| Crystal | Space group | Case | experiment | Functional | Remark | Average volume per atom [Å³/atom] |
|---|---|---|---|---|---|---|
| Al3NbRh2 | P4/mmm | - | - | optPBE-vdW | - | 14.7 |
| KBe4Sb3 | P4/mmm | - | - | hybrid DFT (HSE06) | - | 21.8 |
| Ta3Ru | P4/mmm | - | - | r2SCAN+SOC | - | 16.8 |
| AlMg2Pd2 | C2/m | - | - | EAM (force field) | doubtful: it relaxed to a cell whose proportions differ from the given one's by over 8% | 19.2 |
| RuP | Cmcm | - | - | mBEEF | - | 14.8 |
| B2GaLuO6 | R-3 | - | - | PET-OMAD-S (machine-learned potential) | - | 10.0 |
| ZnTe | P6422 | -1.2% biaxial strain in the (11-20) plane | unstrained ZnTe (F-43m): volume 28.08 Å³/atom (diffraction) | DFT (r2SCAN) | - | 25.5 |
| diyttrium carbide electride | - | +1.6% equibiaxial strain in (0001) | unstrained Y2C (R-3m): volume 22.71 Å³/atom (diffraction) | PET-OMAD-S (machine-learned potential) | - | 22.8 |
| Al4Cu3Ru | Cmmm | - | - | DFT (r2SCAN) | - | 13.0 |
| C | Fd-3m | -2.4% biaxial strain in the (110) plane | unstrained C (Fd-3m): volume 5.67 Å³/atom (diffraction) | AIREBO (force field) | - | 5.4 |
| GeSY2 | I-42d | - | - | hybrid DFT (HSE06) | - | 31.7 |
| BaCaSb | P4/nmm | - | - | PET-OMat-S (machine-learned potential) | - | 38.0 |
| Ta2W7 | P-3m1 | - | - | DFT (r2SCAN) | - | 16.3 |
| Al3InPSb3 | R3m | - | - | hybrid DFT (HSE06) | - | 28.2 |
| Au2BrCs3 | Immm | at a pressure of 1 GPa | - | vdW-DF3-opt2 | - | 43.1 |
| HfNi2Si2 | I4/mmm | - | - | DFT-PBEsol | - | 13.2 |
| Al3AsNP | P3m1 | at a pressure of 8 GPa | - | hybrid DFT (HSE06) | - | 16.3 |
| Fe2MnTi3 | P4/mmm | at a pressure of 4 GPa | - | DFT-PBEsol | - | 12.3 |
| Mg4SbSn | P4/mmm | - | - | hybrid DFT (HSE06) | - | 26.2 |
| calcium thioaluminate | R-3m | - | - | rVV10 | - | 22.6 |
| AgLa2Mg | Fm-3m | - | - | AM05 | - | 28.3 |
| IGZO | R3m | uniaxial strain ε = +2% along [0001] | - | DFT (r2SCAN) | - | 11.7 |
| AlNi2Y | P4/mmm | - | - | PET-OMat-S (machine-learned potential) | - | 15.6 |
| CrNi4 | I4/m | - | - | hybrid DFT (HSE06) | - | 10.4 |